## In2GaFeTe6 in P-6m2
r2SCAN+rVV10 results
remark: doubtful: it includes the strain energy of another functional's geometry
E_form: -0.11 eV per atom

## TaNbN₂ in Pmma
SevenNet-l3i5 (machine-learned potential) results
compression modulus: 325 GPa

## ZrAlC₂ in P4/mmm
PET-OMat-S (machine-learned potential) results
c44: 94.50 GPa
ν (Hill average): 0.251
polycrystalline longitudinal sound velocity: 8.050 km/s
transverse elastic wave velocity in the polycrystal: 4.639 km/s
Debye characteristic temperature from elastic data: 674.8 K

## Ti₂PdAu in Pmm2
DFT-PBEsol results
average DOS within approximately ±0.2 eV of the Fermi level: 1.136 states/eV per atom
average band velocity magnitude at E_F: 2.641 10⁵ m/s

## lanthanum copper oxyselenide in P4/nmm, (001) biaxial strain, ε_∥ = +3%, ε_⊥ = 0
DFT-PBEsol results
average nearest-neighbor distance: 2.453 Å
distance from selenium to the closest atom in its first coordination shell: 2.518 Å
maximum distance from Se to its first-shell neighbors: 2.518 Å

## Li₂TaNbO₆ in R3̄
DFT-PBE results
calculated bandgap energy: 2.67 eV

## TiMo₃N₄ in P3̄m1
RPBE results
average DOS within approximately ±0.2 eV of the Fermi level: 0.404 states/eV per atom

## TaV2MoCN3 in P3m1, +2.4% biaxial strain in the (0001) plane, other dimensions held
DFT-PBE results
remark: doubtful
E_strained − E_unstrained: 23.89 meV/atom

## CuHP₂O₆ in R32
DFT-PBEsol results
average volume per atom: 7.3 Å³/atom

## CuZr in Cm, -0.75% equibiaxial strain in (001)
DFT-PBE results
average volume per atom: 17.5 Å³/atom

## KLaTe2 in R-3m, -3% uniaxial strain along [1-100], other dimensions held
MACE-MPA-0 (machine-learned potential) results
E_strained − E_unstrained: 5.993 meV/atom
uniaxial stress (+ tensile, − compressive): -1.586 GPa

## GaAlNAs in R3m, +0.75% biaxial strain in the (0001) plane
DFT-r2SCAN results
average volume per atom: 16.8 Å³/atom

## Na₂PtO₂ in Immm, +1.5% axial strain in the [001] direction
PET-OMAD-S (machine-learned potential) results
average volume per atom: 13.7 Å³/atom
lab value: unstrained Na2PtO2 (Immm): volume 13.71 Å³/atom (diffraction)

## Sc3In2N5 in R-3m, +1.6% biaxial strain in the (0001) plane
DFT-PBEsol results
length of lattice vector a: 3.273 Å
lattice parameter c: 38.85 Å
ρ: 6.004 g/cm^3
average nearest-neighbor distance: 2.280 Å
distance from indium to the closest atom in its first coordination shell: 2.323 Å
maximum distance from In to its first-shell neighbors: 2.325 Å

## zinc-blende SiGe
DFT-PBEsol results
average volume per atom: 21.3 Å³/atom

## TaNbP₂O₁₀ in Pm
PET-MAD-S 1.6 (machine-learned potential) results
lowest zone-center optical phonon frequency (negative if imaginary): -479.9 cm⁻¹